DFT results

| formula | symmetry | case | method | calculated direct gap E<sub>g</sub>,dir [eV] | expt. |
|---|---|---|---|---|---|
| ordered W<sub>0.5</sub>Mo<sub>0.5</sub>Se<sub>2</sub> | Pmma, no. 51 | free-standing 2D crystal, 1L | r2SCAN+rVV10 | 1.606 | bulk W0.5Mo0.5Se2 (alloy, P63/mmc): smallest direct gap = 1.6 eV (80 K, reflectance) |